Calculated properties

At the GGA-PBEsol level, Pt$_2$Nb [#71] shows a volume of 15.5 Å³/atom. Experiment gives it a volume of 15.60 Å³/atom (diffraction). According to rVV10, AlSiTe$_3$ [#12] has a volume of 30.1 Å³/atom. According to HSE06 hybrid DFT, SnZr$_3$H [#221] has a volume of 17.9 Å³/atom. At the r2SCAN meta-GGA level, AlInAsSb [#25] shows a volume of 28.7 Å³/atom.